Calculated properties

[PBEsol] monoclinic ZrS2 (space group P21/c): volume = 19.8 Å³ per atom
[PBE0] monoclinic Zn4S3Se (space group Pm): calculated smallest direct gap = 3.523 eV
[PBEsol] tetragonal LaGaAs (space group I-4m2): lattice constant a = 4.119 Å, lattice constant c = 16.24 Å, density = 6.837 g/cm³, mean distance to the nearest neighbour = 2.712 Å, shortest distance from As to its first shell of neighbours = 2.461 Å, longest distance from As to its first shell of neighbours = 2.461 Å
[LDA] Mo2Te3S, ultrathin sheet, under an in-plane biaxial strain of +1.2% (remark: doubtful): ionization potential = 4.96 eV
[PBE] wurtzite SiGe (space group P63mc): energy relative to the R-3m structure = 20.88 meV/atom
[LAK] B3N2P (space group P-6m2) (remark: doubtful: the gap is so narrow that the bands may be inverted): hole mass (harmonic mean over directions) = 0.065 m_e
[rev-vdW-DF2] monoclinic Ge8SSe4Te3 (space group Pm): volume = 25.0 Å³ per atom
[PBE] tetragonal NbN (space group I41md), biaxial ε_∥ = -0.75%, (001) plane: calculated smallest direct gap = 0.719 eV
[PET-MAD-S 1.6 (machine-learned potential)] orthorhombic HfWO5 (space group Pmn21), biaxial ε_∥ = -0.5%, (010) plane: energy relative to the unstrained cell = 0.731 meV/atom, mean in-plane stress, positive in tension = -1.713 GPa
[GW (G0W0 from PBE)] β-cristobalite SiO2 (space group I-42d), biaxial ε_∥ = -0.5%, (001) plane: calculated band gap = 8.87 eV [expt.: unstrained SiO2 (phase not stated): band gap = 9.0 eV (300 K)]
[GFN1-xTB (tight binding)] In4GaP3As2 (space group R3m), +2.4% biaxial strain in the (0001) plane: energy relative to the unstrained cell = 9.424 meV/atom, mean in-plane stress, positive in tension = 2.356 GPa
[rev-vdW-DF2] trigonal NbWMo2Se8 (space group P3m1), biaxial ε_∥ = -1%, (0001) plane: density of states within about 0.4 eV of the Fermi level = 0.228 states/eV per atom
[optB88-vdW] trigonal MgZn3O4 (space group P3m1), biaxial ε_∥ = +1%, (0001) plane: calculated band gap = 1.18 eV [expt.: Mg0.25Zn0.75O (alloy, wurtzite, P63mc): band gap = 3.8 eV (film, 300 K, optical absorption)]
[PBE] monoclinic PtPd3SiGe3 (space group Pm), biaxial ε_∥ = +2%, (001) plane: volume = 16.6 Å³ per atom
[GFN1-xTB (tight binding)] orthorhombic Ga6P5As (space group C222): lowest optical phonon at the zone centre (negative if imaginary) = 77.79 cm⁻¹
[GFN1-xTB (tight binding)] WZrS4, ultrathin sheet: calculated smallest direct gap = 0.341 eV
[r2SCAN] Sn3Pb3Si2 (space group Pmm2), at 1 GPa: volume = 32.7 Å³ per atom
[HSE06@PBE] cubic Ba2BiTaO6 (space group Fm-3m): calculated smallest direct gap = 3.861 eV [expt.: Ba2BiTaO6 (R-3): band gap = 3.2 eV (film, 40 nm, optical absorption)]
[WC] CrSbS3, ultrathin sheet, under an in-plane biaxial strain of -1.2%: density of states within about 0.2 eV of the Fermi level = 0.395 states/eV per atom, spin polarisation near the Fermi level = 93.67 %, largest spin moment on one atom = 3.124 μB, energy relative to the unstrained cell = 1.382 meV/atom, mean in-plane stress, positive in tension = -0.857 N/m
[r2SCAN] trigonal FeWS3Se (space group P3m1), at a pressure of 1.5 GPa: net magnetic moment = 0.32 μB per atom
[r2SCAN] Ge-I: density = 5.282 g/cm³, mean distance to the nearest neighbour = 2.457 Å, lattice constant a = 5.674 Å, mean distance from the Ge site to its 4 nearest neighbours = 2.457 Å [expt.: density = 5.33 g/cm³ (cubic, 298 K), a = 5.66 Å (diamond, 300 K)]
[MACE-MPA-0+D3(BJ) (machine-learned potential)] hexagonal MoWS2Te2 (space group P-6m2), biaxial ε_∥ = -1.5%, (0001) plane: energy relative to the unstrained cell = 5.067 meV/atom, mean in-plane stress, positive in tension = -2.686 GPa
[PET-MAD-S 1.6 (machine-learned potential)] orthorhombic PdNiSi2 (space group Pmn21), uniaxial strain ε = -2.4% along [010]: volume = 13.4 Å³ per atom
[PBEsol+U] trigonal Ba3CaMn4O12 (space group P-3m1) (remark: not the ground state): largest spin moment on one atom = 2.874 μB